We ran DFT (r2SCAN) on LiScAlBiO6 [R3] (remark: without LO-TO splitting) and found that its highest optical phonon frequency at Γ is 686 1/cm.

When strontium lanthanum nitride (SrLaN4) [C2] is calculated with PET-OMAD-S (machine-learned potential) (remark: without LO-TO splitting), the highest optical phonon frequency at Γ is 1484 1/cm.

We ran GAM on BaS2 [Immm] (remark: without LO-TO splitting) and found that its highest optical phonon frequency at Γ is 534 1/cm. When BaS2 (C2/c) is measured, the highest zone-centre phonon is 474 cm⁻¹ (nanostructure, Raman).

We ran rVV10 on Mo2W2Se7S [Cm] (under uniaxial strain of -1% in the [001] direction) (remark: without LO-TO splitting) and found that its highest optical phonon frequency at Γ is 386 1/cm.

When CaRu2GeAs [I4mm] (biaxial ε_∥ = +0.5%, (100) plane) is calculated with PET-OMat-S (machine-learned potential) (remark: without LO-TO splitting), the highest optical phonon frequency at Γ is 275 1/cm.

We ran DFT-PBEsol on intermetallic NiPtAl2 [P4/mmm] (remark: without LO-TO splitting) and found that its highest optical phonon frequency at Γ is 344 1/cm.

When manganese iridium boride (Mn2IrB2) [Cmmm] is calculated with hybrid DFT (HSE06) (remark: without LO-TO splitting), the highest optical phonon frequency at Γ is 758 1/cm.

We ran MACE-MPA-0+D3(BJ) (machine-learned potential) on CsLi2Sb [R-3m] (remark: without LO-TO splitting) and found that its highest optical phonon frequency at Γ is 405 1/cm.

We ran r²SCAN+D3(BJ) on iron sulfide (FeS) [P4/nmm] (under uniaxial strain of +2% in the [100] direction) (remark: without LO-TO splitting) and found that its highest optical phonon frequency at Γ is 427 1/cm.

We ran MACE-MPA-0 (machine-learned potential) on calcium silver gallium germanide (CaAg2GaGe) [I4mm] (lattice parameters set to SrAg2GaGe values) (remark: without LO-TO splitting) and found that its highest optical phonon frequency at Γ is 178 1/cm.

We ran DFT (LDA) on titanium molybdenum selenide (TiMoSe4) [P-6m2] (remark: without LO-TO splitting) and found that its highest optical phonon frequency at Γ is 334 1/cm.

When TiTa2Ge2Si4 [C222] is calculated with MACE-MPA-0 (machine-learned potential) (remark: without LO-TO splitting), the highest optical phonon frequency at Γ is 376 1/cm.

When Cs2K3LiF6 [C2] is calculated with DFT (r2SCAN) (remark: without LO-TO splitting), the highest optical phonon frequency at Γ is 407 1/cm.

When titanium ruthenium tungsten nitride (TiRuWN3) [P-6] is calculated with DFT-PBEsol (remark: without LO-TO splitting), the highest optical phonon frequency at Γ is 686 1/cm.

When SnPb5Se6 [P-31m] is calculated with GFN1-xTB (tight binding) (remark: without LO-TO splitting), the highest optical phonon frequency at Γ is 189 1/cm.

We ran PET-OMAD-S (machine-learned potential) on Li2PbGeSe2S2 [Fmm2] (remark: without LO-TO splitting) and found that its highest optical phonon frequency at Γ is 371 1/cm.

When Zn2Hg2SeTe3 [P3m1] (biaxial ε_∥ = -1.6%, (10-10) plane) is calculated with DFT (r2SCAN) (remark: without LO-TO splitting), the highest optical phonon frequency at Γ is 191 1/cm.

When As2OSeS [P1] (biaxial ε_∥ = -2.4%, (010) plane) is calculated with r²SCAN+D3(BJ) (remark: without LO-TO splitting), the highest optical phonon frequency at Γ is 739 1/cm.

When CaYCu2Ge2 [P-3m1] is calculated with DFT (r2SCAN) (remark: doubtful: it relaxed to a cell whose proportions differ from the given one's by over 8%; without LO-TO splitting), the highest optical phonon frequency at Γ is 241 1/cm.

When Ba2NbS2Se2 [I4/mmm] is calculated with DFT-PBEsol (remark: without LO-TO splitting), the highest optical phonon frequency at Γ is 383 1/cm.

When gallium arsenide (GaAs) [P42/mnm] (biaxial ε_∥ = +3.6%, (001) plane) is calculated with GFN1-xTB (tight binding) (remark: without LO-TO splitting), the highest optical phonon frequency at Γ is 215 1/cm. Measurements on unstrained GaAs (F-43m) find a highest zone-centre phonon of 268.2 cm⁻¹ (far-infrared ellipsometry).

We ran PET-OMAD-S (machine-learned potential) on La2CP3 [Imm2] (lattice parameters set to La2B3C values) (remark: without LO-TO splitting) and found that its highest optical phonon frequency at Γ is 1335 1/cm.

When AlInTeS5 [P1] (lattice parameters set to InGaTeS5 values) is calculated with hybrid DFT (HSE06) (remark: without LO-TO splitting), the highest optical phonon frequency at Γ is 487 1/cm.

When titanium platinum telluride (TiPtTe4) [P-3m1] is calculated with r²SCAN+rVV10 (remark: without LO-TO splitting), the highest optical phonon frequency at Γ is 265 1/cm.